First-principles data

Crystal  Symmetry  Case  Functional  Remark  Result  measured
Na3Sb  Pmm2  at 4 GPa  LAK  -  calculated band gap 0.00 eV  Na3Sb (hexagonal, P63/mmc): band gap 1.1 eV (n-type photocathode)
NiPtCo6Fe6  No. 99  at 4 GPa  DFT (PBE)  -  magnetization M 1.99 μ_B/atom  -
Mn2Cd2O7  No. 227  -  MACE-MPA-0 (machine-learned potential)  -  polycrystalline shear modulus in the Voigt-Reuss-Hill approximation 55.18 GPa; Young's modulus E in the Hill approximation 144.8 GPa; C11 200.2 GPa; C12 92.79 GPa; C44 56.20 GPa; ν_VRH 0.312  -
Al2CaGe2  No. 164  +1.6% uniaxial strain along [0001]  DFT (PBE)  -  N(E) within ~0.2 eV of E_F 0.101 states/eV per atom; energy difference ΔE with respect to the unstrained lattice 1.288 meV atom⁻¹; tension-positive uniaxial stress 1.293 GPa  -
MgZnO2  R3m  -  DFT (PBEsol)  -  electron effective mass m* 0.24 m₀  -
AgCd2FeO4  P2/m  -  DFT (PBEsol)  -  ΔE_f -0.80 eV/atom  -
Zn3SSe2  No. 156  -  DFT (PBEsol)  -  ΔE_f -0.71 eV/atom  -
WC-type MoN  No. 187  +1.6% biaxial strain in the (0001) plane  rSCAN  -  cell volume per atom 10.3 Å^3/atom  unstrained MoN (P63mc): volume 10.01 Å³/atom (diffraction)
In6PAs5  No. 8  -  GFN1-xTB (tight binding)  -  Debye temperature (elastic) 179.9 K  -
anti-CdCl2-type Cs2O  R-3m  -2.4% biaxial strain in the (0001) plane  MS2  -  hole conductivity effective mass (directional harmonic mean) 2.552 m₀; energy difference ΔE with respect to the unstrained lattice 3.744 meV atom⁻¹; ⟨σ_∥⟩ (tension positive) -0.719 GPa  -
hexagonal TiBaO3  -  -2% uniaxial strain along [1-100]  r2SCAN meta-GGA  -  energy difference ΔE with respect to the unstrained lattice 4.076 meV atom⁻¹; tension-positive uniaxial stress -4.988 GPa  -
VZrHfN3  No. 44  +2% biaxial strain in the (001) plane, other dimensions held  DFT (PBEsol)  -  N(E) within ~0.2 eV of E_F 0.464 states/eV per atom; spin polarization near the Fermi level 22.12 %; maximum site-projected spin moment 1.322 μB; energy difference ΔE with respect to the unstrained lattice 15.53 meV atom⁻¹; ⟨σ_∥⟩ (tension positive) 11.34 GPa  -
LiNbO3-type MgSiO3  -  -  MACE-MPA-0 (machine-learned potential)  without LO-TO splitting  highest phonon wavenumber at q = 0 (without LO–TO splitting) 823 cm-1  MgSiO3 (R-3): highest zone-centre phonon 802 cm⁻¹ (powder, 293 K, Raman spectroscopy)
Mn2LiO3  No. 15  +3% biaxial strain in the (100) plane  DFT (PBEsol)  not the ground state  length of lattice vector a 5.220 angstrom; b-axis lattice constant 8.782 angstrom; lattice constant c 10.08 angstrom; crystal density 4.770 g/cm^3; average nearest-neighbor distance ⟨d_NN⟩ 2.023 angstrom; minimum distance from Li to its nearest neighbors 2.131 angstrom  -
orthorhombic RuB2  -  -  DFT (PBEsol)  -  cell volume per atom 8.8 Å^3/atom  volume 8.97 Å³/atom (diffraction)
CoAlRuTa  No. 47  -  DFT-LDA  -  ΔE_f -0.48 eV/atom  -
GeSi3  Imm2  +1.5% biaxial strain in the (010) plane  DFT (PBE)  -  calculated smallest direct gap 0.511 eV  -
WAs2  C2/m  +3% uniaxial strain along [100]  PET-OMat-S (machine-learned potential)  -  cell volume per atom 17.6 Å^3/atom  -
GeCSi6  No. 146  -2% biaxial strain in the (0001) plane  PET-OMat-S (machine-learned potential)  -  cell volume per atom 15.9 Å^3/atom  -
antifluorite Li2S  Fm-3m  +2% biaxial strain in the (001) plane, other dimensions held  DFT (PBEsol)  -  lowest Γ-point phonon frequency excluding acoustic modes (imaginary reported as negative) 310.2 cm-1; average electronic part of the relative permittivity 3.936; static refractive index n(0) averaged over directions 1.984; birefringence Δn (n_e − n_o) -0.004  -
L12 Fe3Al  -  -  EAM (force field)  without LO-TO splitting  highest phonon wavenumber at q = 0 (without LO–TO splitting) 281 cm-1  -
ordered W0.125Mo0.875  No. 10  -0.8% biaxial strain in the (100) plane  DFT (PBE)  -  cell volume per atom 15.7 Å^3/atom  -
MoAlN2  No. 164  -  DFT (PBEsol)  -  length of lattice vector a 2.825 angstrom; lattice constant c 5.272 angstrom; crystal density 6.881 g/cm^3; average nearest-neighbor distance ⟨d_NN⟩ 2.054 angstrom  -
ordered Sn0.25Ge0.25Si0.5O2  No. 35  -1% biaxial strain in the (001) plane  DFT (PBE)  -  cell volume per atom 9.5 Å^3/atom  -
Al2YLaO6  No. 155  -1% uniaxial strain along [0001]  DFT (PBE)  -  mean lateral strain ε_lat 0.181 %  -
MgInAlO4  R3m  at 2 GPa  DFT (PBEsol)  -  length of lattice vector a 3.269 angstrom; lattice constant c 25.05 angstrom; crystal density 4.944 g/cm^3; average nearest-neighbor distance ⟨d_NN⟩ 1.936 angstrom; minimum distance from O to its nearest neighbors 1.854 angstrom; maximum distance from O to its first-shell neighbors 2.167 angstrom  -
ReMo3S5Se3  No. 156  -  HSE06 hybrid DFT  -  magnetization M 0.06 μ_B/atom  -
GaIn2ScO6  No. 146  -  GW (G0W0@PBE)  -  calculated band gap 4.05 eV  -
La5Sn3  P63/mcm  -  DFT (PBEsol)  -  cell volume per atom 32.8 Å^3/atom  -
Sr2HfRuO6  P4/mcc  -  DFT (PBE)  -  length of lattice vector a 5.683 angstrom; lattice constant c 8.161 angstrom; crystal density 6.939 g/cm^3; average nearest-neighbor distance ⟨d_NN⟩ 2.144 angstrom; minimum distance from Ru to its nearest neighbors 2.006 angstrom; maximum distance from Ru to its first-shell neighbors 2.040 angstrom  -
PdTiSi4  No. 38  -  SevenNet-l3i5 (machine-learned potential)  -  lowest Γ-point phonon frequency excluding acoustic modes (imaginary reported as negative) -29.56 cm-1  -
L10 PtFe  No. 123  +1.6% biaxial strain in the (001) plane  DFT-LDA  -  magnetization M 1.62 μ_B/atom  unstrained PtFe (P4/mmm): net moment 1.7 μB/atom